Formula; Space group; System; Method; Remark; Result; observed
Sc₂LuLa₃O₉; P3m1; -; GGA-PBEsol; -; average volume per atom 13.7 Å³ per atom; -
PbWO4; I41/amd; -; HSE; -; average volume per atom 17.6 Å³ per atom; PbWO4 (I41/a): volume = 15.28 Å³/atom (diffraction)
VCuTe2; P21/m; spins up-down-up-down; HSE; -; net magnetization 0.02 μB/atom; -
C₄H₅N₃O₂; P1; +2% uniaxial strain along [010], other dimensions held; LDA; doubtful; m_e* 2.95 m0; -
Ag₃Sr₂BaO₆; C2/m; -; MACE-MPA-0 (machine-learned potential); -; average volume per atom 16.1 Å³ per atom; -
Rh₃Li₂NaO₆; R-3; -; r²SCAN; -; orientationally averaged effective hole mass (harmonic average) 2.467 m0; -
AuRhTa; I4mm; -3.6% biaxial strain in the (001) plane; GGA-PBEsol; -; "D(E) averaged from about 0.2 eV below to about 0.2 eV above E_F 0.664 states/eV per atom; average v_F 3.576 10⁵ m/s; strain energy per atom 51.54 meV/atom; mean in-plane stress σ_∥ (positive = tensile) -13.80 GPa"; -
NbHfBaNaO₆; F-43m; -; r²SCAN; -; E_form -3.26 eV atom⁻¹; -
Al2SnGeSb2Te8; Pm; -; vdW-DF2; doubtful: it includes the strain energy of another functional's geometry; E_form -0.14 eV atom⁻¹; -
Cu₆SrF₈; R-3; +0.75% biaxial strain in the (0001) plane; r²SCAN; -; "strain energy per atom 0.188 meV/atom; mean in-plane stress σ_∥ (positive = tensile) 0.563 GPa"; -
In₂AuIrLi₄; P-6m2; -; r2SCAN+SOC; -; average volume per atom 17.9 Å³ per atom; -
RuO4; C2/c; -; SCAN; -; calculated direct gap E_g,dir 2.623 eV; -
zinc silicon arsenide; Pna2₁; -; PBE0; -; calculated direct gap E_g,dir 2.579 eV; ZnSiAs2 (chalcopyrite, I-42d): smallest direct gap = 2.13 eV (298 K)
ordered VS₀.₄Se₀.₈Te₀.₈; P3m1; -; PBEsol+DMFT; -; "largest long-lived d-shell local moment in the paramagnetic state 0.882 μ_B; largest instantaneous d-electron local moment 2.056 μ_B; quasiparticle mass renormalization 1.767"; -
PtNi₂Ti; P4/mmm; -1.5% biaxial strain in the (001) plane; PET-MAD-S 1.6 (machine-learned potential); -; "strain energy per atom 6.190 meV/atom; mean in-plane stress σ_∥ (positive = tensile) -5.324 GPa"; -
Cd₂Sn₃SeTe₄; R3m; -; GGA-PBEsol; -; average volume per atom 28.4 Å³ per atom; -